Q: What does LDA give for the (100) surface of Mo2Ga5 (P4/mbm) (13.7 Å film)?
A: The WF is 4.8 eV.

Task: estimate the PBE result for Zn_{Al} (next to 1 As and 3 P) in ordered AlP0.5As0.5 (R3m, rhombohedral) (+4.5% equibiaxial strain in (0001) ∥ cubic {111}, replacing 1 in every 14) (remark: doubtful: it includes the strain energy of another functional's geometry).
Answer: substitutional energy 1.4 eV

Q: What does HSE03 give for alpha-cristobalite-like CO2 (P41212)?
A: The computed electronic band gap is 8.6 eV.

Task: estimate the r²SCAN+rVV10 result for the (100) surface plane of low cristobalite (silica) (7.5 Å thick film).
Answer: EA 1.8 eV
When SiO2 (phase not stated) is measured, the electron affinity is 0.9 eV.

Q: What does r2SCAN give for AlN (aluminum nitride) (F-43m, cubic)?
A: The lattice parameter a is 4.367 Å.
In the lab, AlN (F-43m) shows a = 4.36 Å (zincblende).

Task: estimate the PET-MAD-S 1.6 (machine-learned potential) result for IrAgTe4 (P2_1/c, monoclinic) (remark: without LO-TO splitting).
Answer: ω_max(Γ) 161 cm-1

Q: What does PBE+D3(BJ) give for a sheet of CaH4CdO4 (P2/m) (1 layer)?
A: The thickness between the outermost atoms is 4.214 Å, the lattice parameter a is 3.580 Å and the b-axis lattice constant is 6.146 Å.

Task: estimate the PBEsol result for Hf_{Ti} in a sheet of CdTiCl6 (on 1 of 4 sublattice sites).
Answer: EA 5.7 eV

Task: estimate the vdW-DF-C09 result for La_{Sr} in SrGa2 (strontium digallide) (P6/mmm, hexagonal) (on 1 of 8 sublattice sites).
Answer: DOS near EF (about ±0.4 eV) 0.436 states/eV per atom

Task: estimate the PET-OMat-S (machine-learned potential) result for NaLiV2O6(001) (C2/c, monoclinic) (10.7 Å thick film).
Answer: γ_surf 0.4 J m⁻²

Q: What does r2SCAN give for neutral Si_{i} in Pt3Ni5Si8 (Pm, monoclinic) (simulation box of 32 atoms)?
A: The DOS near EF (about ±0.4 eV) is 0.281 states/eV per atom.

Task: estimate the r2SCAN result for delta′-LiAl3(111) (Pm-3m, cubic) (7.0 Å thick film) (remark: doubtful).
Answer: DOS near EF (about ±0.2 eV) 0.432 states/eV per atom

Q: What does PBE give for TiTaNbC3(010) (Imm2, orthorhombic) (4.4 Å thick film)?
A: The DOS near EF (about ±0.2 eV) is 0.435 states/eV per atom.

Task: estimate the PET-OMAD-S+D3(BJ) (machine-learned potential) result for neutral In_{i} in InGa3Se3S (P3m1, trigonal) (pure-element reservoirs, 32-atom supercell).
Answer: defect formation energy 1.7 eV

Task: estimate the r2SCAN result for N_{O} (3-fold site) in K3NbO8 (I-42m, tetragonal) (on 1 of 16 sublattice sites).
Answer: total spin magnetic moment of the cell 1 μB and largest atomic spin magnetic moment 0.348 μB

Q: What does PBEsol give for ilmenite-type lithium tantalate (R-3, rhombohedral)?
A: The V/N is 11 Å3/atom.
Experimentally, LiTaO3 (R3c) has a volume of 10.57 Å³/atom (293 K, diffraction).